Computed values

Crystal; Space group; Case; Theory; Remark; Calculated Eg^dir [eV]; measured
GaAlSb2; #8; +2.25% shear strain between [100] and [010]; GGA-PBE; -; 0.439; -
InCl; -; sheet; HSE06@PBE; -; 3.539; -
NaLaHf2Se6; #38; -; PBE0@PBE; -; 2.384; -
LuOCl (lutetium oxide chloride); #129; -; HSE06@PBE; -; 6.771; -
CdZn3Se2Te2; #115; on the lattice of CdZn3S2Te2; GGA-PBE; -; 0.945; -
Al3BN4; P-43m; +3.6% biaxial strain in the (001) plane; HSE06@PBE; -; 4.225; -
C (carbon); #206; -; LDA; -; 2.361; C (Fd-3m): smallest direct gap 7.06 eV (extrapolated to 0 K, by spectroscopic ellipsometry, on type IIa diamond, or 7.14 eV by another analysis of the spectra)
BiF5 (bismuth(V) fluoride); #87; -; HSE06@PBE; -; 4.240; -
In2B3N5; #5; -; GGA-PBE; -; 2.516; -
w-boron nitride; #186; -; LDA (VWN); -; 8.131; BN (hexagonal (layered), P63/mmc): smallest direct gap 6.42 eV (film, 300 K, photocurrent excitation spectroscopy)
ideal β-cristobalite germanium(IV) oxide; #227; -; LDA; -; 2.461; GeO2 (rutile, P42/mnm): band gap 4.6 eV (single crystal, spectroscopic ellipsometry)
Pb2ZrTiO6 (lead zirconate titanate 50/50); #107; -; TASK; -; 3.496; -
alpha-TeO2; P41212; -3.6% uniaxial strain along [110], other dimensions held; HSE06@PBE; -; 4.020; unstrained TeO2 (alpha-TeO2 (paratellurite), P41212): smallest direct gap 3.79 eV (powder, diffuse reflectance spectroscopy)
orthorhombic ferrous disulfide; -; +2% biaxial strain in the (001) plane; GW (G₀W₀@PBE); -; 1.021; -
LiLa4AgO8; #65; -; vdW-DF-cx; -; 1.005; -
ZnSnCl6; -; sheet, on the lattice of ZnGeCl6; HSE06@PBE; -; 4.566; -
Li2TaNbO6; P4/m; at 1.5 GPa; GGA-PBE; -; 2.374; -
Rb4ZnPAs; R3m; -; HSE06@PBE; -; 1.424; -
Ga5AlN6; #8; -; HSE06@PBE; -; 3.293; -
YAl3N4; Pm; on the lattice of InAl3N4; GGA-PBE; -; 3.340; -
zinc-blende CdS; F-43m; +1.5% biaxial strain in the (111) plane, other dimensions held; GGA-PBEsol; -; 0.908; unstrained CdS (zincblende, F-43m): band gap 2.4 eV (300 K, direct)
Cd6S3Te2Se; #157; -; HSEsol; -; 1.039; -
SnSSe; Cm; +1% uniaxial strain along [010]; PBE+D3(BJ); -; 0.736; -
KYZr2O6; #123; -; HSE06@PBE; -; 4.942; -
K5AgSe3; #189; -0.75% biaxial strain in the (0001) plane; HSE06@PBE; -; 2.001; -
MgZn4S4Se; #160; +2.4% biaxial strain in the (0001) plane; GGA-PBEsol; -; 1.600; -
Sc2InN3; I4/mmm; -; r²SCAN; -; 0.941; -
Sn4GeSi3; #25; +2.4% biaxial strain in the (010) plane; HSE; -; 0.199; -
AgCuGa2Se4; #82; at 3 GPa; HSE; -; 1.410; -
GaAlN2; #8; -1% biaxial strain in the (010) plane; HSE06@PBE; -; 4.124; -
InGaPAs; #160; +1.5% biaxial strain in the (0001) plane; WC; doubtful: the gap is so narrow that the bands may be crossed or inverted; 0.088; -
fluorite MgF2; Fm-3m; -1% uniaxial strain along [110]; GW (G₀W₀@PBE); -; 10.71; unstrained MgF2 (P42/mnm): band gap 12.0 eV